compound	symmetry	case	functional	remark	volume [Å³/atom]	experiment
Mn2MoNiO6	R3	at 8 GPa	SevenNet-l3i5 (machine-learned potential)	-	11	-
Ga4H4Li3Rb	Pm	-	SevenNet-0 (machine-learned potential)	doubtful: it relaxed to a cell whose proportions differ from the given one's by over 8%	19	-
Ni4UZn	F-43m	+1.6% biaxial strain in the (001) plane	r²SCAN	-	13	-
Cl4GaHg	P-1	-2.4% uniaxial strain along [100]	rev-vdW-DF2	-	27	-
AlCuIrNb	P4_2/mmc	-	r²SCAN	-	15	-
C2CuRb	P4_2/mmc	-	GGA-PBEsol	-	25	volume = 25.13 Å³/atom (diffraction)
Al2Hf2Ni3Rh	P3m1	-	r²SCAN	-	15	-
L12 Cu3Pd	Pm-3m	-1.5% uniaxial strain along [110]	OFR2	-	12	unstrained Cu3Pd (Pm-3m): volume = 12.56 Å³/atom (diffraction)
Au5Li	P-62m	-	r²SCAN	-	17	-
Co3IrNi4	P4/mmm	-	MACE-MPA-0 (machine-learned potential)	-	12	-
BaC5LaTi2	P4/mmm	-	GGA-PBEsol	-	15	-
Cu3AsS4	Pm	-	PET-OMat-S (machine-learned potential)	-	19	Cu3AsS4 (Pmn21): volume = 18.37 Å³/atom (diffraction)
As3Mn4Ru8Sb	Pm-3m	-	PET-OMat-S (machine-learned potential)	-	14	-
AlCrPt2	P4/mmm	-	HSE06	-	15	-
Al6CuLa6PdSi4	P-62m	-	PET-MAD-S 1.6 (machine-learned potential)	-	22	-
CoN	F-43m	+1% biaxial strain in the (110) plane	GGA-PBEsol	-	9	-
AlCu2Ga4InLa2	Pmm2	-	r²SCAN	-	20	-
CdN2Ti	I4_1/amd	-	r²SCAN	-	12	-
MgHg2Zn3Se6	Cm	-	PET-OMAD-S (machine-learned potential)	-	25	-
CY	F-43m	-	HISS+SOC	-	20	-
Ga3Mg3PdSn2	P-62m	-	GGA-PBEsol	-	20	-
rock-salt CHf	Fm-3m	-	r²SCAN	-	12	-
rutile WO2	P42/mnm	at 3 GPa	r²SCAN	-	11	WO2 (P21/c) at ambient pressure: volume = 11.09 Å³/atom (diffraction)
CuTe	P4/nmm	-	r2SCAN+rVV10	-	23	CuTe (Pmmn): volume = 22.45 Å³/atom (diffraction)